Computed values

In experiments on AgF2 (Pbca), the band gap is 2.2 eV (alpha-AgF2, ceramic, spectroscopic ellipsometry). When α-AgF2 is calculated with HSE06, the computed direct gap Eg^dir is 2.67 eV.
When Cu2CdGeTe3Se (#8) is calculated with HSE06+D3, the computed direct gap Eg^dir is 0.88 eV, the computed SOC-corrected band gap is 0.62 eV, the mass density is 6.17 g/cm^3 and the energy above the lowest-energy combination of other phases is 8 meV atom⁻¹.
We ran r2SCAN+U on NiWSiO6 (P1) and found that its computed direct gap Eg^dir is 2.96 eV.
When MgVSiO4 (#74) is calculated with r2SCAN+U, the computed direct gap Eg^dir is 2.48 eV.
When Mg2(BO3)(OH) (#62) is calculated with HSE06, the computed direct gap Eg^dir is 6.85 eV.
When Bi3SbTe6 (#12) is calculated with r2SCAN+rVV10, the computed direct gap Eg^dir is 0.74 eV.
In the lab, TiIrSb (F-43m) shows a smallest direct gap of 2.4 eV (powder, diffuse reflectance). We ran r2SCAN on half-Heusler TiIrSb and found that its computed direct gap Eg^dir is 1.94 eV.
When Zr2TiN4 (#62) (without spin polarization) is calculated with r2SCAN, the computed direct gap Eg^dir is 0.28 eV.
When CuFeSc2O5 (P-6m2) is calculated with HSE06, the computed direct gap Eg^dir is 2.09 eV, the mass density is 4.45 g/cm^3 and the energy above the lowest-energy combination of other phases is 16 meV atom⁻¹.
In experiments on CaVO3 (perovskite type, Pnma), the density is 4.291 g/cm³ (X-ray cell volume). When CaVO3 (P4mm) is calculated with HSE06, the computed direct gap Eg^dir is 3.05 eV, the mass density is 3.77 g/cm^3 and the energy above the lowest-energy combination of other phases is 59 meV atom⁻¹.
We ran HSE06 on SbAsSe3 (#144) and found that its computed direct gap Eg^dir is 1.05 eV.
We ran HSE06 on V5Tc5O24 (#1) and found that its computed direct gap Eg^dir is 1.17 eV, its mass density is 3.38 g/cm^3 and its energy above the lowest-energy combination of other phases is 89 meV atom⁻¹.
When RbLa2C6O6N6Cl (#176) is calculated with HSE06, the computed direct gap Eg^dir is 6.03 eV.
When Lu3CuO5 (#11) is calculated with r2SCAN, the computed direct gap Eg^dir is 2.68 eV.
When Zn2AlPN4 (#31) is calculated with r2SCAN+rVV10, the computed direct gap Eg^dir is 3.23 eV.
We ran r2SCAN+U on BaCu2(BO3)2 (#121) and found that its computed direct gap Eg^dir is 2.20 eV.
We ran HSE06 on RbTlI2Br2 (#62) and found that its computed direct gap Eg^dir is 2.58 eV, its mass density is 3.90 g/cm^3 and its energy above the lowest-energy combination of other phases is 21 meV atom⁻¹.
We ran HSE06 on Ba4Sb2O9 (C2/c) and found that its computed direct gap Eg^dir is 2.86 eV.
When CsLiMn2P2 (#129) is calculated with HSE06+D3, the computed direct gap Eg^dir is 1.50 eV, the mass density is 4.15 g/cm^3 and the energy above the lowest-energy combination of other phases is 8 meV atom⁻¹.
We ran r2SCANh on Be19B2C9 (R3m) and found that its computed direct gap Eg^dir is 3.12 eV, its mass density is 2.49 g/cm^3 and its energy above the lowest-energy combination of other phases is 20 meV atom⁻¹.
We ran r2SCAN on SrMo2O4 (#2) and found that its computed direct gap Eg^dir is 1.21 eV.
When LiBe3BO5 (#4) is calculated with HSE06, the computed direct gap Eg^dir is 9.63 eV.
When ZnBe5N4 (#59) is calculated with HSE06, the computed direct gap Eg^dir is 3.06 eV.
We ran HSE06 on CsRb2Ag3Bi2 (#166) and found that its computed direct gap Eg^dir is 1.76 eV and its computed SOC-corrected band gap is 1.33 eV.
When CsHgF2 (#123) is calculated with HSE06, the computed direct gap Eg^dir is 3.67 eV.
When Ba(O2)Cl (P-4m2) is calculated with HSE06, the computed direct gap Eg^dir is 2.34 eV and the computed SOC-corrected band gap is 2.15 eV.
When chalcopyrite BeCN2 is calculated with r2SCAN, the computed direct gap Eg^dir is 4.36 eV.
Experiment gives AlSb (F-43m) a smallest direct gap of 2.22 eV (zincblende, 298 K, electroreflectance). We ran HSE06 on cubic AlSb and found that its computed direct gap Eg^dir is 2.32 eV.
We ran HSE06 on Co3B7O13Br (#9) and found that its computed direct gap Eg^dir is 4.64 eV.
When BaMgTe2 (#62) is calculated with HSE06, the computed direct gap Eg^dir is 1.95 eV.
When RbLaReTcO6 (C2/m) is calculated with HSE06, the computed direct gap Eg^dir is 2.13 eV, the mass density is 7.98 g/cm^3 and the energy above the lowest-energy combination of other phases is 68 meV atom⁻¹.
We ran HSE06 on K14(TeSe2)(PO4)4 (#1) and found that its computed direct gap Eg^dir is 1.97 eV and its computed SOC-corrected band gap is 1.58 eV.